Computed values

PBE+D3(BJ) predicts that a sheet of rhombohedral Hf2S6Zr (R-3, No. 148) (number of layers: 2) has a calculated bandgap of 1.08 eV.
PBEsol+D3(BJ) predicts that Sr2SeS (P4/mmm) has a calculated bandgap of 2.25 eV.
PBE predicts that a (100) slab of tetragonal Cd4MgS4Te (I-4m2, No. 119) (film 4.3 angstroms in thickness) has a calculated bandgap of 1.59 eV.
PBE gives luzonite-type Ga3InP4 (P-43m, No. 215) a calculated bandgap of 1.05 eV.
In the lab, C (P63/mmc) shows a band gap of 0.0 eV (film, 1 layer, electrical transport in field-effect transistors). HSE06 predicts that a sheet of graphite (carbon) (P63/mmc, No. 194) (number of layers: 5) has a calculated bandgap of 0.00 eV.
Experimentally, bulk GaAs (F-43m) has a band gap of 1.5 eV (300 K). PBE+D3(BJ) gives a (110) slab of zinc-blende gallium monoarsenide (film 18.4 angstroms in thickness) a calculated bandgap of 0.85 eV.
HSE06+D3(BJ) gives a sheet of Al3Ga5Te4Se2S2 a calculated bandgap of 2.50 eV.
rev-vdW-DF2 predicts that ZrSnS4 (Imma) (remark: doubtful: the gap is so narrow that the bands may be crossed or inverted) has a calculated bandgap of 0.13 eV.
r2SCAN predicts that Ca4Hf3ZrS12 (Pm) has a calculated bandgap of 0.84 eV.
HSE06 gives a (010) slab of monoclinic AlAs5In4 (Cm, No. 8) (film 6.5 angstroms in thickness) a calculated bandgap of 1.10 eV.
WC predicts that the (10-10) surface of LaYO3 (R32) (3.5 Å film) has a calculated bandgap of 3.68 eV.
LDA predicts that the (11-20) surface of PbCdSSe (R3m) (6.0 Å film) has a calculated bandgap of 1.23 eV.
PBEsol gives a (100) slab of orthorhombic CoGe2RhV2 (Pmn21, No. 31) (film 5.6 angstroms in thickness) a calculated bandgap of 0.00 eV.
PBEsol gives a (010) film of MoTaW (≈14-Å-thick layer with the outermost Mo substituted by Re, indices in the ordered crystal's lattice basis) a calculated bandgap of 0.00 eV.
When AlGaO3 (alloy, R-3c) is measured, the band gap is 6.45 eV (film, XPS energy-loss onset). GW (G0W0 from PBE) gives rhombohedral AlGaO3 (R-3, No. 148) a calculated bandgap of 5.76 eV.
In the lab, Cu2O (Pn-3m) shows a band gap of 2.17 eV. HSE03 gives Cu2O (Pn-3m) a calculated bandgap of 1.79 eV.